First-principles data

MgBaC2O6(11-20) surface (R-3m), film thickness 5.1 Å / DFT-r2SCAN / electron affinity 2.11 eV
quartz (SiO2) (P3_221), (0001)-oriented surface, film thickness 5.5 Å / DFT-PBEsol / electron affinity 4.74 eV; vs measured: SiO2 (amorphous): electron affinity 0.9 eV (300 K, approximate)
SnPbSSe(11-20) surface (R3m), film thickness 8.5 Å / DFT-r2SCAN / electron affinity 3.43 eV
GaInSb2(11-20) surface (P3m1), film thickness 9.1 Å / DFT-r2SCAN / electron affinity 3.81 eV
ZrHfO4(010) surface (P2_1/m), film thickness 7.2 Å / DFT-PBE / electron affinity 2.20 eV
AlGa2As2Sb(010) surface (Cm), film thickness 4.2 Å / DFT-PBE / electron affinity 3.73 eV
orthorhombic GeSe, freestanding sheet, 2L / DFT-PBEsol / electron affinity 3.62 eV; vs measured: GeSe (Pnma): electron affinity 4.27 eV (ionisation energy less the band gap)
Al8Te4Se3S, sheet / HSE06@PBE (remark: doubtful) / electron affinity 3.42 eV